HSE06 hybrid DFT run on In1 Li1 Te2 (#164) (remark: without LO-TO splitting) finished: maximum zone-center phonon frequency (no LO-TO splitting) = 241 cm-1
HSE06 hybrid DFT run on Au2 Ni3 Y1 (#191), same cell size and shape as YNi3Cu2 (remark: doubtful; without LO-TO splitting) finished: maximum zone-center phonon frequency (no LO-TO splitting) = 371 cm-1
PET-OMat-S (machine-learned potential) run on Au1 In1 Ni1 (#74) (remark: without LO-TO splitting) finished: maximum zone-center phonon frequency (no LO-TO splitting) = 237 cm-1
DFT (PBEsol) run on Fe1 Ni2 Te4 (#12) (remark: without LO-TO splitting) finished: maximum zone-center phonon frequency (no LO-TO splitting) = 213 cm-1
DFT (PBEsol) run on MgGeF6 (Fm-3m) (remark: without LO-TO splitting) finished: maximum zone-center phonon frequency (no LO-TO splitting) = 676 cm-1
SevenNet-0+D3(BJ) (machine-learned potential) run on ordered ZnS0.8Te0.2 (#160), at 3 GPa (remark: without LO-TO splitting) finished: maximum zone-center phonon frequency (no LO-TO splitting) = 315 cm-1
r2SCAN meta-GGA run on Zn4S2SeTe (P3m1) (remark: without LO-TO splitting) finished: maximum zone-center phonon frequency (no LO-TO splitting) = 331 cm-1
SevenNet-0 (machine-learned potential) run on Cd1 Cu2 Ru2 Zn3 (#69) (remark: without LO-TO splitting) finished: maximum zone-center phonon frequency (no LO-TO splitting) = 235 cm-1
DFT (PBEsol) run on Hf2 Ru1 Zr1 (#99) (remark: without LO-TO splitting) finished: maximum zone-center phonon frequency (no LO-TO splitting) = 202 cm-1
DFT (PBEsol) run on Cs1 Mg2 Na1 Sb2 (#164) (remark: without LO-TO splitting) finished: maximum zone-center phonon frequency (no LO-TO splitting) = 253 cm-1
r2SCAN meta-GGA run on ordered Sc0.5Al0.5N (#123) (remark: without LO-TO splitting) finished: maximum zone-center phonon frequency (no LO-TO splitting) = 654 cm-1
PET-OMat-S (machine-learned potential) run on Be3 Se4 Zn1 (#215), at 7.5 GPa (remark: without LO-TO splitting) finished: maximum zone-center phonon frequency (no LO-TO splitting) = 597 cm-1
SevenNet-l3i5 (machine-learned potential) run on Cu1 F4 Mg1 (#14) (remark: without LO-TO splitting) finished: maximum zone-center phonon frequency (no LO-TO splitting) = 496 cm-1
DFT (PBEsol) run on NaHSe (Ama2) (remark: without LO-TO splitting) finished: maximum zone-center phonon frequency (no LO-TO splitting) = 2289 cm-1
rVV10 run on Nb1 Te2 (#160) (remark: without LO-TO splitting) finished: maximum zone-center phonon frequency (no LO-TO splitting) = 224 cm-1; vs experimental value: Nb1 Te2 (monoclinic distorted 1T, C2/m): highest zone-centre phonon 254.1 cm⁻¹ (Raman spectroscopy)
DFT (PBEsol) run on Ga1 In3 N3 Sb1 (#6) (remark: without LO-TO splitting) finished: maximum zone-center phonon frequency (no LO-TO splitting) = 634 cm-1
r2SCAN meta-GGA run on Ag1 Cl5 Na4 (#166) (remark: without LO-TO splitting) finished: maximum zone-center phonon frequency (no LO-TO splitting) = 253 cm-1
PET-OMAD-S (machine-learned potential) run on monoclinic Nb6C5 (C2/m) (remark: without LO-TO splitting) finished: maximum zone-center phonon frequency (no LO-TO splitting) = 687 cm-1
rVV10 run on tetradymite-type Sb2SeTe2 (R-3m), at 2 GPa (remark: without LO-TO splitting) finished: maximum zone-center phonon frequency (no LO-TO splitting) = 173 cm-1; vs experimental value: Sb2SeTe2 (rhombohedral tetradymite-type, R-3m) at ambient pressure: highest zone-centre phonon 168 cm⁻¹ (300 K, polarised micro-Raman)
EAM (force field) run on Ag3 Au2 (#71) (remark: without LO-TO splitting) finished: maximum zone-center phonon frequency (no LO-TO splitting) = 158 cm-1
BLYP run on O3 Sc2 (#194), same cell size and shape as In2O3 (remark: without LO-TO splitting) finished: maximum zone-center phonon frequency (no LO-TO splitting) = 531 cm-1; vs experimental value: unstrained O3 Sc2 (Ia-3): highest zone-centre phonon 669 cm⁻¹ (powder, Raman)
HSE12s run on Bi1 Ta1 Ti2 (#123) (remark: without LO-TO splitting) finished: maximum zone-center phonon frequency (no LO-TO splitting) = 249 cm-1
PET-MAD-S 1.6 (machine-learned potential) run on Ag2 Cd1 Te4 Th1 (#10) (remark: without LO-TO splitting) finished: maximum zone-center phonon frequency (no LO-TO splitting) = 146 cm-1
DFT (PBEsol) run on BeZn3S2Se2 (Cmm2), -1% biaxial strain in the (001) plane (remark: without LO-TO splitting) finished: maximum zone-center phonon frequency (no LO-TO splitting) = 493 cm-1
DFT (PBEsol) run on Cu1 Mo1 Ta1 V1 (#216) (remark: without LO-TO splitting) finished: maximum zone-center phonon frequency (no LO-TO splitting) = 225 cm-1
HISS+SOC run on Hf1 O6 Pb2 Ti1 (#44), at 8 GPa (remark: without LO-TO splitting) finished: maximum zone-center phonon frequency (no LO-TO splitting) = 893 cm-1
HSE06 hybrid DFT run on Cd2 Hg2 S5 Zn1 (#119) (remark: without LO-TO splitting) finished: maximum zone-center phonon frequency (no LO-TO splitting) = 298 cm-1
rVV10 run on Zn4Te3O (P-43m) (remark: without LO-TO splitting) finished: maximum zone-center phonon frequency (no LO-TO splitting) = 310 cm-1
r2SCAN meta-GGA run on I1 K1 O6 Sr2 (#148), -1.5% equibiaxial strain in (11-20) (remark: without LO-TO splitting) finished: maximum zone-center phonon frequency (no LO-TO splitting) = 723 cm-1
r2SCAN meta-GGA run on La2Br4ICl (Amm2), at 2 GPa (remark: without LO-TO splitting) finished: maximum zone-center phonon frequency (no LO-TO splitting) = 206 cm-1
DFT (PBEsol) run on AgCuBi (I4mm) (remark: doubtful: differences from other cells or methods may come from unequal k-meshes, smearings or other settings; without LO-TO splitting) finished: maximum zone-center phonon frequency (no LO-TO splitting) = 148 cm-1
DFT (PBEsol) run on Ge2 In3 Rh1 Zr3 (#189) (remark: without LO-TO splitting) finished: maximum zone-center phonon frequency (no LO-TO splitting) = 248 cm-1